ordered Si₀.₇₅Sn₀.₂₅ in P-4m2, #115, +0.8% biaxial strain in the (001) plane by GFN1-xTB (tight binding) (remark: without LO-TO splitting) => highest zone-center phonon frequency 449 cm-1
NbFeBa₂O₆ in P4/mmm, #123 by SevenNet-l3i5 (machine-learned potential) (remark: without LO-TO splitting) => highest zone-center phonon frequency 665 cm-1
Bi₂PbTe₄, isolated sheet by LDA (remark: without LO-TO splitting) => highest zone-center phonon frequency 147 cm-1
KNbO3 in P4mm, -1.5% uniaxial strain along [110] by r2SCAN (remark: without LO-TO splitting) => highest zone-center phonon frequency 635 cm-1; vs experiment: unstrained KNbO3 (orthorhombic perovskite, Amm2): highest zone-centre phonon = 602 cm⁻¹ (ceramic, 300 K, Raman scattering)